Task: estimate the r2SCAN result for güggenite (MgCu2O3) (+0.5% uniaxial strain along [100]).
Answer: cell volume per atom 10 A^3/atom
As measured, unstrained MgCu2O3 (Pmmn) has a volume of 9.94 Å³/atom (diffraction).

Q: What does MACE-MPA-0+D3(BJ) (machine-learned potential) give for C20H17N3O3 [#1] (at 2 GPa)?
A: The cell volume per atom is 9 A^3/atom.
When C20H17N3O3 (P1) at ambient pressure is measured, the volume is 10.45 Å³/atom (293 K, diffraction).

Task: estimate the PET-OMat-S (machine-learned potential) result for Nb2CrMn3Ni6 [C2/m].
Answer: cell volume per atom 12 A^3/atom

Task: estimate the r2SCAN result for InGa3As3Bi [#160].
Answer: cell volume per atom 26 A^3/atom

Q: What does r2SCAN give for Nb2Ru3IrCo2 [#25] (at 15 GPa)?
A: The cell volume per atom is 13 A^3/atom.

Q: What does HSE06 give for ZrRuSi [#189]?
A: The cell volume per atom is 16 A^3/atom.
Measurements on it find a volume of 15.78 Å³/atom (diffraction).

Task: estimate the PBEsol result for C40 TiSi2 (+1.5% uniaxial strain along [1-100]).
Answer: cell volume per atom 14 A^3/atom
In experiments on unstrained TiSi2 (Fddd), the volume is 14.14 Å³/atom (diffraction).

Task: estimate the r2SCAN result for Bi2FeScO6 [#123].
Answer: cell volume per atom 12 A^3/atom

Task: estimate the rVV10 result for C28H26N4S4 [#2] (at 4.5 GPa) (remark: doubtful: the cell isn't fully relaxed).
Answer: cell volume per atom 8 A^3/atom
Experiment gives C28H26N4S4 (P-1) at ambient pressure a volume of 10.55 Å³/atom (133 K, diffraction).

Task: estimate the r2SCAN result for Mg3MoN3 [#63] (+1.6% biaxial strain in the (001) plane).
Answer: cell volume per atom 12 A^3/atom

Task: estimate the LDA result for Zr2Co2Ag [P4/mbm].
Answer: cell volume per atom 15 A^3/atom

Task: estimate the SevenNet-l3i5 (machine-learned potential) result for Ti2Cu3 [#139] (+1% biaxial strain in the (001) plane).
Answer: cell volume per atom 14 A^3/atom
As measured, unstrained Ti2Cu3 (I4/mmm) has a volume of 13.77 Å³/atom (diffraction).

Task: estimate the r2SCAN result for Ni3In [P63/mmc] (at 4 GPa).
Answer: cell volume per atom 12 A^3/atom

Q: What does r2SCAN give for SrZrNi2Sb2 [#160]?
A: The cell volume per atom is 22 A^3/atom.

Task: estimate the PBEsol result for ZrTi2V6 [C2/m].
Answer: cell volume per atom 15 A^3/atom

Task: estimate the PBEsol result for K3CrO4 [I-42m].
Answer: cell volume per atom 18 A^3/atom

Task: estimate the LDA result for Li5PO [#123].
Answer: cell volume per atom 11 A^3/atom

Task: estimate the rev-vdW-DF2 result for NbWSn2Te8 [#25].
Answer: cell volume per atom 28 A^3/atom

Task: estimate the HSE06 result for Ba6SbP5 [#157].
Answer: cell volume per atom 35 A^3/atom

Task: estimate the SevenNet-l3i5 (machine-learned potential) result for Mg6TiS8 [#225].
Answer: cell volume per atom 19 A^3/atom

Task: estimate the r²SCAN+SOC result for HgScAu [#189].
Answer: cell volume per atom 20 A^3/atom

Task: estimate the PBEsol result for LaSn2TaO6 [#148].
Answer: cell volume per atom 15 A^3/atom

Task: estimate the PBEsol result for C14 TaCo2 [P63/mmc] (+3.6% biaxial strain in the (10-10) plane).
Answer: cell volume per atom 13 A^3/atom
In experiments on unstrained TaCo2 (Fd-3m), the volume is 12.59 Å³/atom (diffraction).

Task: estimate the r2SCAN result for Cu2ZnSiSe4 [#31] (at 0.5 GPa).
Answer: cell volume per atom 21 A^3/atom

Task: estimate the PET-OMat-S (machine-learned potential) result for Ag2HgSiSe3Te [#8] (+1.5% biaxial strain in the (010) plane).
Answer: cell volume per atom 28 A^3/atom

Q: What does r2SCAN give for VC [P-6m2]?
A: The cell volume per atom is 9 A^3/atom.
When VC (Fm-3m) is measured, the volume is 9.14 Å³/atom (diffraction).

Task: estimate the vdW-DF3-opt1 result for ZnMoO4 [#88].
Answer: cell volume per atom 11 A^3/atom
In experiments on ZnMoO4 (P-1), the volume is 14.27 Å³/atom (diffraction).

Q: What does r²SCAN+SOC give for Cs2NaZnF6 [#225] (+1% biaxial strain in the (111) plane)?
A: The cell volume per atom is 17 A^3/atom.

Task: estimate the PBEsol result for CdHfF6 [#123] (P4/mmm order with 33% unlike pairs).
Answer: cell volume per atom 20 A^3/atom

Task: estimate the r2SCAN result for V12GeAs3 [#202].
Answer: cell volume per atom 13 A^3/atom

Q: What does PBEsol give for SrMg2Sb2O8 [R-3] (+2.25% biaxial strain in the (0001) plane)?
A: The cell volume per atom is 13 A^3/atom.

Q: What does PBEsol give for AgP3O8 [C2/m]?
A: The cell volume per atom is 12 A^3/atom.